{"formula": "CdHfO3", "sg": "R-3", "case": "+2.4% biaxial strain in the (10-10) plane, other dimensions held", "xc": "PET-OMAD-S (machine-learned potential)", "remark": "without LO-TO splitting", "highest zone-center phonon frequency [cm⁻¹]": 609}
{"formula": "Sc6Al2NO", "sg": "Fm-3m", "xc": "HSE06", "volume [Å³ per atom]": 17}
{"formula": "ε-Ag3Sn", "case": "-2% biaxial strain in the (001) plane", "xc": "LAK", "density of states within about 0.2 eV of the Fermi level [states/eV per atom]": 0.266}
{"formula": "LiPbRhTi", "sg": "F-43m", "case": "at 5 GPa", "xc": "rev-vdW-DF2", "volume [Å³ per atom]": 15}
{"formula": "AuOsRuSc3", "sg": "I4/mmm", "xc": "PBEsol", "density of states within about 0.4 eV of the Fermi level [states/eV per atom]": 0.433, "shear modulus (Hill average) [GPa]": 67.78, "Young's modulus (Hill average) [GPa]": 176.8, "highest zone-centre vibration of the computed cell [cm⁻¹]": 327.1, "energy of mixing from Sc3Ru2Au and Sc3Os2Au in the P4/mmm structure [meV/atom]": -1.751, "Poisson's ratio (Hill average)": 0.304}
{"formula": "Hf3S4Se2", "sg": "P3m1", "xc": "MACE-MPA-0+D3(BJ) (machine-learned potential)", "formation energy [eV per atom]": -1.6}
{"formula": "S2Se4TiZr2", "sg": "C2/m", "xc": "r2SCAN+D3(BJ)", "volume [Å³ per atom]": 23}
{"formula": "HfSe2I2", "sg": "C2/m", "xc": "r2SCAN+D3(BJ)", "mean distance from I to its 2 nearest neighbours [Å]": 2.983}
{"formula": "Y3TiN4", "sg": "Cmmm", "xc": "r2SCAN-L", "volume [Å³ per atom]": 13}
{"formula": "HfFe5", "sg": "F-43m", "case": "at 2.5 GPa", "xc": "HSE06", "volume [Å³ per atom]": 14}
{"formula": "Si5Sn", "sg": "I-4m2", "case": "-1.5% uniaxial strain along [001]", "xc": "r2SCAN", "calculated band gap [eV]": 0.4}
{"formula": "RhSc2Zn3", "sg": "R-3m", "xc": "PET-OMat-S (machine-learned potential)", "shear modulus (Hill average) [GPa]": 44.52, "Young's modulus (Hill average) [GPa]": 116.7, "elastic constant C11 [GPa]": 153.1, "elastic constant C12 [GPa]": 81.07, "elastic constant C13 [GPa]": 68.09, "elastic constant C33 [GPa]": 183.9}
{"formula": "YZn3As3", "sg": "P63/mmc", "xc": "r2SCAN", "hole mass (harmonic mean over directions) [m_e]": 0.208}
{"formula": "WMn2Pt", "sg": "P4/mmm", "xc": "PBEsol", "volume [Å³ per atom]": 13}
{"formula": "HfS3Se5V3", "sg": "Pm", "case": "on the lattice of HfPt3S3Se5", "xc": "LDA", "density of states within about 0.4 eV of the Fermi level [states/eV per atom]": 0.748, "spin polarisation near the Fermi level [%]": 58.77, "largest spin moment on one atom [μB]": 1.176}
{"formula": "TiPtSe3Te", "sg": "P3m1", "case": "on the lattice of HfPtSe3Te", "xc": "rVV10", "density of states within about 0.2 eV of the Fermi level [states/eV per atom]": 0.528}
{"formula": "AgCdNaS4Sn", "sg": "I-4", "xc": "MACE-MPA-0 (machine-learned potential)", "volume [Å³ per atom]": 26}
{"formula": "Li2O3Sn", "sg": "Cmmm", "xc": "r2SCAN", "static dielectric constant": 11}
{"formula": "As2Cu3KRb2", "sg": "R-3m", "xc": "HISS", "elastic Debye temperature [K]": 148.6}
{"formula": "fluorite-type SrCl2", "sg": "Fm-3m", "case": "-2.4% uniaxial strain along [110]", "xc": "GW (G₀W₀@r2SCAN)", "calculated band gap [eV]": 7.9, "measured": "unstrained SrCl2 (Fm-3m): band gap 7.5 eV (Cl K and L2)"}
{"formula": "ClNaSSr", "sg": "R3m", "xc": "PET-OMat-S (machine-learned potential)", "volume [Å³ per atom]": 27}
{"formula": "HfPd", "sg": "Cmcm", "xc": "WC", "density of states within about 0.2 eV of the Fermi level [states/eV per atom]": 0.688, "mean Fermi velocity [10⁵ m/s]": 3.106}
{"formula": "Zn2Mn2S3Te", "sg": "Pm", "xc": "MACE-MPA-0 (machine-learned potential)", "lowest optical phonon at the zone centre (negative if imaginary) [cm⁻¹]": -58.53}
{"formula": "SnW3", "sg": "Pm-3n", "xc": "rev-vdW-DF2", "volume [Å³ per atom]": 17}